Computed values

Calculations on ScRuAl5 (P4/mmm, tetragonal) with GGA-PBEsol (remark: without LO-TO splitting) yield a highest Γ-point phonon frequency of 372 cm^-1.
With r²SCAN, we obtain for CaPdBN (P4/nmm, tetragonal) ((110) in-plane biaxial strain of +1%) (remark: doubtful) an energy relative to the unstrained structure of 2.323 meV/atom.
With r2SCAN+rVV10, we obtain for InSb4Se7 (P-3m1, trigonal) an average volume per atom of 26.8 Å^3/atom.
With AK13, we obtain for KLiNb2S6 (R3, rhombohedral) a directional harmonic mean hole mass ⟨1/mh*⟩⁻¹ of 0.882 mₑ.
Calculations on periclase (magnesium monoxide) with MACE-MPA-0 (machine-learned potential) yield an average volume per atom of 9.6 Å^3/atom. As measured, it has a volume of 9.35 Å³/atom (300 K, diffraction).
Calculations on Gd2BiO2 (I4/mmm, tetragonal) with LDA (VWN) yield a magnetization M of 2.79 μB/atom.
With optB88-vdW, we obtain for Hf3Ti2In3 (Immm, orthorhombic) (+1.2% shear deformation between [001] and [100]) an electronic DOS in a window of about ±0.2 eV centered on the Fermi energy of 0.821 states/eV per atom.
Calculations on chalcostibite copper antimony disulphide (Pnma, orthorhombic) with LAK (remark: doubtful: it includes the strain energy of another functional's geometry) yield a ΔEf of -0.35 eV per atom. In experiments on CuSbS2 (Pnma), the formation enthalpy is -126.9 kJ/mol (powder, 298 K, EMF with a Cu+ solid electrolyte).
Calculations on Mg4CuGa (I422) (at 4 GPa) with WC yield an average volume per atom of 17.7 Å^3/atom.
Calculations on Mg2ScZn (I4/mmm, tetragonal) with r²SCAN yield an electronic DOS in a window of about ±0.2 eV centered on the Fermi energy of 0.420 states/eV per atom.
Calculations on Li2HgSiS2Se2 (Fmm2, orthorhombic) with HSE yield an average volume per atom of 22.3 Å^3/atom.
Calculations on ScZrNO2 (I212121, orthorhombic) with HSE yield an electron effective mass m* of 0.56 mₑ.
With SevenNet-l3i5 (machine-learned potential), we obtain for PdAu4Ag (F-43m, cubic) (remark: without LO-TO splitting) a highest Γ-point phonon frequency of 232 cm^-1.
With TM, we obtain for Ti6PdIn (Pm-3, cubic) (P = 1.5 GPa) an electronic DOS in a window of about ±0.2 eV centered on the Fermi energy of 1.282 states/eV per atom.
With PET-OMat-S (machine-learned potential), we obtain for Ta2Co3Ir (R-3m, rhombohedral) an elastic stiffness coefficient c44 of 122.6 GPa, a Hill-averaged Poisson ratio of 0.288, a longitudinal sound velocity vl (polycrystalline) of 5.206 km/s, a speed of sound (shear waves, polycrystal) of 2.839 km/s and a Debye temperature ΘD from the average sound velocity of 395.7 K.
With DFT-LDA, we obtain for MgCdZnPbS4 (I-4, tetragonal) a calculated energy band gap of 1.53 eV.